Formula; Space group; Case; Method; Result; lab value
MgSiO3; C2/m; +2% biaxial strain in the (001) plane; MACE-MPA-0 (machine-learned potential); V/N 10 A^3/atom; unstrained MgSiO3 (Pbca): volume 10.42 Å³/atom (diffraction)
Cu2O (dicopper oxide); No. 224; +4.5% uniaxial strain along [110], other dimensions held; HSE06; calculated minimum vertical band gap 1.912 eV; unstrained Cu2O (Pn-3m): band gap 2.1 eV (298 K)